DFT results

Within AM05, potassium palladium selenide (K2Pd3Se4) (Fddd) is found to have a calculated band gap of 0.76 eV.
lanthanum gallium indium oxide (La2GaInO6) (P4/mmm) was studied in PBE, where its effective mass of electrons equals 0.70 mₑ.
Within vdW-DF, TiMoSe2Te2 (P-6m2) (+1.6% biaxial strain in the (0001) plane, other dimensions held) is found to have an average DOS within approximately ±0.2 eV of the Fermi level of 0.387 states/eV per atom.
Within PBE, K2Sn2Si2O7 (P-3m1) is found to have an effective mass of electrons of 0.55 mₑ.
Within RPBE+U, SrCu2B2O6 (I4/mcm) (remark: not the ground state; doubtful) is found to have a magnetic moment per atom of 0.18 Bohr magnetons per atom.
Ga3PAs2 (Cm) was studied in PBE, where its shortest As nearest-neighbour distance equals 2.454 Å and its longest As–X distance (X = first-shell neighbor) equals 2.500 Å.
Within r²SCAN, SiSe2 (silicon diselenide) (P3121) is found to have a ρ of 4.005 g/cm3, a ⟨d_NN⟩ of 2.297 Å, a lattice constant a of 6.069 Å, a lattice parameter c of 7.254 Å and a minimum Si–neighbor distance d_min of 2.297 Å. When SiSe2 (phase not stated) is measured, the density is 3.665 g/cm³.
Within optB88-vdW, lutetium titanium oxide (Lu4Ti3O12) (R-3) (-3% biaxial strain in the (0001) plane) (remark: doubtful) is found to have an effective mass of electrons of 1.87 mₑ.
Within optB88-vdW, Li2SbAsO6 (R-3) (R-3 order with 100% unlike pairs) (remark: doubtful: it includes the strain energy of another functional's geometry) is found to have a relative energy E_rel (reference: R3 ordering) of 1.704 meV atom⁻¹.
MgGeO2 (P4/nmm) was studied in rev-vdW-DF2, where its volume per atom equals 15.4 Å³/atom.
KSrCO3F (P-6m2) (-2% biaxial strain in the (0001) plane) was studied in PBEsol, where its calculated band gap equals 4.39 eV. As measured, unstrained KSrCO3F (P-6m2) has an optical gap of 6.36 eV (single crystal, UV transmission cut-off wavelength).
Within PBE, double perovskite Cs2NaScCl6 (Fm-3m) is found to have a Poisson's ratio (Voigt–Reuss–Hill average) of 0.262, a speed of sound (longitudinal, polycrystalline) of 3.342 km s⁻¹, an aggregate shear-wave velocity V_S of 1.897 km s⁻¹ and a Debye characteristic temperature from elastic data of 201.4 K.
Sn4Ge7Si (P3m1) (-0.8% biaxial strain in the (0001) plane) was studied in LDA, where its volume per atom equals 25.2 Å³/atom.
PtS2 (P-3m1) was studied in LDA, where its volume per atom equals 16.5 Å³/atom. When it is measured, the volume is 18.26 Å³/atom (diffraction).
Within PBE+D3(BJ), W4Se7Te (P3m1) (-1.5% biaxial strain in the (0001) plane) is found to have an effective mass of electrons of 0.44 mₑ.
rubidium tin fluoride (RbSnF3) (Pm-3m) was studied in PBEsol, where its ρ equals 4.244 g/cm3, its ⟨d_NN⟩ equals 2.531 Å, its lattice constant a equals 4.675 Å and its Rb-site bond length averaged over the 12 nearest neighbours equals 3.306 Å.
Within rVV10, Ti2NbCo4Al5 intermetallic (Pm) (-0.75% biaxial strain in the (100) plane) is found to have an average DOS within approximately ±0.4 eV of the Fermi level of 0.786 states/eV per atom.
Ti2CN (P-3m1) (+0.75% uniaxial strain along [0001]) was studied in PBE, where its average DOS within approximately ±0.2 eV of the Fermi level equals 0.412 states/eV per atom, its average Fermi velocity equals 3.792 10⁵ m/s, its strain energy E_s equals 0.848 meV atom⁻¹ and its uniaxial stress (+ tensile, − compressive) equals 3.843 GPa.
Within PBEsol, GaAlPAs (Pmm2) (-0.5% biaxial strain in the (001) plane) is found to have a lowest ω_opt(Γ) (< 0 if imaginary) of 59.71 cm^-1, an orientationally averaged electronic relative permittivity ε_r,∞ of 10.46 and a long-wavelength refractive index n_∞ averaged over polarisation directions of 3.233.
Lu2Pt8GaSb (R3m) was studied in PBEsol, where its volume per atom equals 17.6 Å³/atom.
A nanosheet of WSeTe (+6% uniaxial strain along a shortest lattice vector, other dimensions held) was studied in vdW-DF2 (remark: doubtful), where its average DOS within approximately ±0.2 eV of the Fermi level equals 0.184 states/eV per atom.
barium strontium titanium oxide (Ba2SrTi3O9) (Cm) was studied in PBEsol, where its calculated E_g (direct) equals 2.346 eV.
Within CHGNet 0.3.0 (machine-learned potential), SnGe2SiO8 (P-1) (+1% biaxial strain in the (001) plane) is found to have a volume per atom of 10.0 Å³/atom.
TaNb5N6 (Imm2) (-3% uniaxial strain along [001]) was studied in SevenNet-0 (machine-learned potential), where its volume per atom equals 10.9 Å³/atom.